DFT results

crystal  symmetry  functional  result  observed
CrCoIrPdPtZn3  P4mm  PET-OMat, harmonic, on a structure that the potential relaxed and DFT didn't  lowest Γ-point optical phonon frequency from a machine-learned potential (negative if imaginary) -70 1/cm; highest Γ-point phonon frequency without LO-TO splitting (machine-learning potential) 294 1/cm; MLIP-predicted frequency of the softest cell-doubling mode (negative for an unstable mode) -98 1/cm; largest imaginary phonon frequency from a machine-learning potential (given as negative, 0 if none) -98 1/cm; MLIP maximum phonon frequency 294 1/cm  -
BiGeS4  P-1  r²SCAN+rVV10  ΔEf -0.32 eV per atom  -
MgAlGeN3  I-42d  r2SCAN meta-GGA  ΔEf -0.98 eV per atom  -
CrO2 (chromium oxide)  Pbcn  r²SCAN+U  atomic volume 9.4 Å³ per atom  CrO2 (P42/mnm): volume 9.50 Å³/atom (diffraction)
BaCuB2O5  C2  r²SCAN+U  D_calc 4.24 g/cc; E_compound − E_competing phases 13 meV/atom  -
Na2CuCoF7 (sodium copper cobalt fluoride)  C2/c  r²SCAN+U  bulk modulus 64 GPa  -
Ag2S2O5  P1  r²SCAN+rVV10  D_calc 4.79 g/cc; E_compound − E_competing phases 40 meV/atom; cohesive energy 3.92 eV per atom  -
LiLuScTaO6  R3  r2SCAN meta-GGA  bulk modulus 136 GPa  -